Computed values

We ran LAK on alpha-Zr in #194 and found that its atomic volume is 24.9 Å³ per atom. In the lab, it shows a volume of 23.28 Å³/atom (diffraction).
We ran Tersoff (force field) on Ge3Si in C2/m (-1% biaxial strain in the (001) plane) and found that its atomic volume is 21.6 Å³ per atom.